Simulation summary

PdMoNb (P4/nmm, No. 129), biaxial ε∥ = +2%, (001) plane by PBEsol → average volume per atom 16.2 Å³ per atom
Nb4AsP3 (Cm, No. 8) by HSE03 → calculated energy band gap 0.00 eV
AlB2-type ZrB2, biaxial ε∥ = -1%, (10-10) plane by r2SCAN → lattice constant c 3.517 Å, density 6.178 g cm⁻³, average nearest-neighbor distance 2.052 Å, min. Zr–1NN distance 2.529 Å, largest Zr–ligand distance in the first coordination shell 2.540 Å, εzz (z normal to the (10-10) plane) 0.304 %; vs expt.: unstrained ZrB2 (P6/mmm): density = 6.09 g/cm³ (X-ray density); unstrained ZrB2 (hexagonal, P6/mmm): a = 3.169, c = 3.53 Å
spinel In2CdO4 (Fd-3m, No. 227) by PBE0 → calculated energy band gap 3.24 eV
MoBr3 (R-3c) by BLYP (remark: not the ground state; doubtful) → average volume per atom 27.3 Å³ per atom; vs expt.: MoBr3 (Pmmn): volume = 28.70 Å³/atom (298 K, diffraction)
PbSn2Te3 (P-3m1) by r2SCAN → average volume per atom 33.2 Å³ per atom
AlCuIrHf (Imm2, No. 44) by PBEsol → calculated energy band gap 0.00 eV
CuFe2IO6 (R3) by PBEsol → average volume per atom 11.1 Å³ per atom
Sn2LaMg (P4/mmm, No. 123) by PBEsol (remark: without LO-TO splitting) → highest Γ-point phonon frequency 194 1/cm
Y2In3SbTe6 (Cm, No. 8) by PBEsol → formation energy -0.66 eV atom⁻¹
Bi4Te4SeS (P2/m, No. 10) by r2SCAN+rVV10 → average volume per atom 32.4 Å³ per atom
Zn2HgMgS4 (P3m1, No. 156) by r2SCAN → average volume per atom 21.8 Å³ per atom